Computed values

1. calcium zinc oxysulfide (CaZnOS) [No. 186], uniaxial ε_[11-20] = +1.5%, ε_⊥ = 0: r²SCAN+D3(BJ) calculated band gap 3.37 eV; vs expt.: unstrained CaZnOS (P63mc): band gap 4.27 eV (powder, diffuse reflectance)
2. ZnGePSb [Cc]: LDA calculated band gap 0.31 eV
3. Cd2HgZnTe4 [No. 156]: TASK calculated band gap 1.13 eV
4. nickel monoaluminide (NiAl) [No. 59]: LDA (VWN) calculated band gap 0.00 eV; vs expt.: NiAl (CsCl structure, Pm-3m): band gap 0 eV (metallic, no gap)
5. AgPdGa [No. 187]: HSE06 calculated band gap 0.00 eV
6. CsTcF6 [Fm-3m]: AM05 calculated band gap 0.00 eV
7. ZrNi2As2 [I4/mmm]: PBEsol+SOC calculated band gap 0.00 eV
8. SrCaAl4O8 [F-43m]: HSE06 calculated band gap 5.34 eV
9. Fe3Ni5 [No. 10]: r2SCAN calculated band gap 0.00 eV
10. CsHg2InSe4 [No. 23]: LDA calculated band gap 1.04 eV
11. BeZn3S4 [R3m], +0.8% uniaxial strain along [1-100]: PBE0 calculated band gap 4.48 eV
12. NaGeSb [No. 156]: HSE12 calculated band gap 0.48 eV
13. RbMgCsF4 [No. 107], in the RbMgTlF4 lattice: HSE12 calculated band gap 9.16 eV
14. Ag4Zn2Si2Se3S5 [No. 1], ε_[100] = +1.5%, uniaxial: LDA calculated band gap 1.16 eV
15. SrMgSe2 [R-3m], +0.5% biaxial strain in the (0001) plane: vdW-DF3-opt1 calculated band gap 2.23 eV
16. Hf2SiPTe2 [No. 115]: rVV10 calculated band gap 0.00 eV
17. zinc telluride (ZnTe) [No. 87]: r2SCAN calculated band gap 1.67 eV; vs expt.: ZnTe (F-43m): band gap 2.26 eV (298 K)
18. zinc-blende SiGe, +2.4% (111) biaxial strain: PBEsol calculated band gap 0.20 eV; vs expt.: Si0.5Ge0.5 (alloy, amorphous): optical gap 1.45 eV (film, hydrogenated a-Si,Ge:H, about 50 at.% Ge, glow discharge, Tauc plot)
19. Rb2K2BeAsP [No. 160]: SCAN calculated band gap 1.16 eV
20. Cs2RbKCl2F2 [P2/m]: DD-RSH-CAM calculated band gap 9.29 eV
21. InScGaAl2N5 [Cm]: PBEsol calculated band gap 2.00 eV
22. InAl3Se4 [No. 186]: HSE06+D3(BJ) calculated band gap 1.60 eV
23. HgZn2Te3 [P3m1], +3.6% shear strain between [1-100] and [11-20]: DD-PBE0 calculated band gap 0.68 eV
24. LiNbTeO6 [No. 146]: HSE06 calculated band gap 3.94 eV
25. NbVN2 [No. 44], ε_[001] = -1.2%, uniaxial: WC calculated band gap 0.00 eV
26. MgTiCuZn [No. 216], (110)-plane biaxial strain: +3%, cell clamped out of plane: r2SCAN calculated band gap 0.00 eV
27. GeAs2Te4 [R-3m], +1.2% biaxial strain in the (0001) plane: evGW0@r²SCAN (remark: doubtful) calculated band gap 0.38 eV
28. YTi2Mn3 [P4/mmm]: PBEsol+SOC (remark: doubtful) calculated band gap 0.00 eV
29. LaRhGa [No. 12]: r2SCAN calculated band gap 0.00 eV
30. Ag2CdHfSe2Te2 [No. 42]: PBE0 calculated band gap 2.10 eV
31. FrCdI3 [Pm-3m]: LDA+SOC calculated band gap 0.00 eV
32. Cs6Au2IBr3 [No. 5]: HSE06 calculated band gap 3.76 eV